When CaF2 (Fm-3m) is measured, the C44 is 33.8 GPa (cubic, single crystal, 298 K), the Poisson's ratio is 0.283 (polycrystal, 298 K, Hill average computed from single-crystal elastic constants), the longitudinal speed of sound is 6.674 km/s (fluorite, 295.5 K, Hill average of single-crystal constants, pulse ultrasonic), the transverse speed of sound is 3.664 km/s (fluorite, 298 K, Hill average of single-crystal constants, pulse ultrasonic) and the Debye temperature is 470 K (calorimetric, Debye fit near T = 0.3 theta). DFT (PBEsol) gives α-CaF₂ a single-crystal elastic constant C44 of 33.55 GPa, a polycrystalline Poisson's ratio ν (Hill average) of 0.292, a polycrystalline longitudinal sound velocity of 6.652 km/s, a v_t (polycrystal) of 3.602 km/s and a Debye temperature from elastic constants of 504.9 K.
PET-OMAD-S (machine-learned potential) gives tetragonal C3 Ta2 Zr1 [I4/mmm] a single-crystal elastic constant C44 of 115.2 GPa, a polycrystalline Poisson's ratio ν (Hill average) of 0.261, a polycrystalline longitudinal sound velocity of 6.395 km/s, a v_t (polycrystal) of 3.639 km/s and a Debye temperature from elastic constants of 534.5 K.
DFT (PBEsol) gives Li2CuSn [F-43m] a single-crystal elastic constant C44 of 59.59 GPa, a polycrystalline Poisson's ratio ν (Hill average) of 0.240, a polycrystalline longitudinal sound velocity of 4.469 km/s, a v_t (polycrystal) of 2.612 km/s and a Debye temperature from elastic constants of 349.9 K.
DFT (PBEsol) gives γ-VH₂ [Fm3̄m] a single-crystal elastic constant C44 of 101.2 GPa, a polycrystalline Poisson's ratio ν (Hill average) of 0.283, a polycrystalline longitudinal sound velocity of 8.103 km/s, a v_t (polycrystal) of 4.457 km/s and a Debye temperature from elastic constants of 813.0 K.
PET-OMAD-S (machine-learned potential) predicts that trigonal C2 Hf2 N1 Ta1 [P3̄m1] has a single-crystal elastic constant C44 of 208.7 GPa, a polycrystalline Poisson's ratio ν (Hill average) of 0.232, a polycrystalline longitudinal sound velocity of 5.956 km/s, a v_t (polycrystal) of 3.521 km/s and a Debye temperature from elastic constants of 514.5 K.
SevenNet-0 (machine-learned potential) gives tetragonal Al1 B2 N2 P1 [I4̄m2] (remark: doubtful: it relaxed to a cell whose proportions differ from the given one's by over 8%) a single-crystal elastic constant C44 of 89.76 GPa, a polycrystalline Poisson's ratio ν (Hill average) of 0.312, an empirical Vickers hardness estimate of 12.59 GPa, a polycrystalline longitudinal sound velocity of 9.639 km/s, a v_t (polycrystal) of 5.035 km/s and a Debye temperature from elastic constants of 804.6 K.
Stillinger-Weber (force field) gives rhombohedral Hg1 Se1 Te1 Zn1 [R3m] a single-crystal elastic constant C44 of 20.05 GPa, a polycrystalline Poisson's ratio ν (Hill average) of 0.345, a polycrystalline longitudinal sound velocity of 3.381 km/s, a v_t (polycrystal) of 1.643 km/s and a Debye temperature from elastic constants of 181.7 K.
Experimentally, Mg3Bi2 (P-3m1) has a longitudinal speed of sound of 3.12 km/s (polycrystal, resonant ultrasound spectroscopy), a transverse speed of sound of 1.522 km/s (polycrystal, resonant ultrasound spectroscopy) and a Debye temperature of 175 K (single crystal, calorimetric, T^3 term of low-temperature heat capacity). DFT (PBE) predicts that trigonal Mg₃Bi₂ has a single-crystal elastic constant C44 of 11.17 GPa, a polycrystalline Poisson's ratio ν (Hill average) of 0.335, a polycrystalline longitudinal sound velocity of 3.107 km/s, a v_t (polycrystal) of 1.547 km/s and a Debye temperature from elastic constants of 169.1 K.
DFT (PBEsol) predicts that half-Heusler NbCoSb has a single-crystal elastic constant C44 of 54.38 GPa, a polycrystalline Poisson's ratio ν (Hill average) of 0.331, a polycrystalline longitudinal sound velocity of 5.450 km/s, a v_t (polycrystal) of 2.737 km/s and a Debye temperature from elastic constants of 354.7 K.
PET-MAD-S 1.6 (machine-learned potential) gives hexagonal Hf1 N4 Nb2 Zr1 [P6̄m2] a single-crystal elastic constant C44 of 162.8 GPa, a polycrystalline Poisson's ratio ν (Hill average) of 0.202, a polycrystalline longitudinal sound velocity of 7.089 km/s, a v_t (polycrystal) of 4.333 km/s and a Debye temperature from elastic constants of 637.0 K.
PET-OMAD-S (machine-learned potential) gives cooperite (PtS) (pressurized to 10 GPa) a single-crystal elastic constant C44 of 25.23 GPa, a polycrystalline Poisson's ratio ν (Hill average) of 0.433, a polycrystalline longitudinal sound velocity of 4.460 km/s, a v_t (polycrystal) of 1.528 km/s and a Debye temperature from elastic constants of 201.2 K.
DFT (PBEsol) predicts that CdSnSSe [R3m] has a single-crystal elastic constant C44 of 29.02 GPa, a polycrystalline Poisson's ratio ν (Hill average) of 0.331, a polycrystalline longitudinal sound velocity of 4.037 km/s, a v_t (polycrystal) of 2.029 km/s and a Debye temperature from elastic constants of 237.8 K.